DFT results

HSE06+D3 gives Co3 Lu1 (R-3m) a unit-cell parameter a of 5.060 Å and a unit cell dimension c of 23.443 Å. When it is measured, a = 4.955, c = 24.101 Å (PuNi3 type, X-ray diffraction). BEEF-vdW predicts that Li2MoO3(TeO3) (P21/c) has a unit-cell parameter a of 5.435 Å, a b lattice parameter of 13.471 Å, a unit cell dimension c of 8.556 Å and a crystallographic angle β of 124.40 deg. r2SCAN gives Cl4 Cs2 Hg1 (Pnma) a unit-cell parameter a of 9.939 Å, a b lattice parameter of 7.553 Å and a unit cell dimension c of 13.663 Å. When it is measured, a = 9.814, b = 7.602, c = 13.42 Å (295 K, diffraction, on the paper's own axes). revTPSS predicts that D022 TiAl3 (I4/mmm) has a unit-cell parameter a of 3.820 Å and a unit cell dimension c of 8.557 Å. In experiments on TiAl3 (I4/mmm), a = 3.83, c = 8.57 Å (D022). rVV10 gives Cr2 Ni1 O4 (Fd-3m) a unit-cell parameter a of 8.359 Å. As measured, Cr2 Ni1 O4 (Fd-3m) has a = 8.32 Å (H1_1 (spinel type), diffraction). AM05 gives B1 KH a unit-cell parameter a of 5.684 Å. When it is measured, a = 5.704 Å (293 K, synchrotron powder XRD). MS2 predicts that elpasolite Cs2AgSbCl6 has a unit-cell parameter a of 10.718 Å. Experimentally, it has a = 10.664 Å (213 K, diffraction). r²SCANh gives NdPO4 (P21/c) a unit-cell parameter a of 6.403 Å, a b lattice parameter of 6.971 Å, a unit cell dimension c of 8.138 Å and a crystallographic angle β of 126.22 deg. Experimentally, it has b = 6.956 Å (powder X-ray diffraction, on the paper's own axes).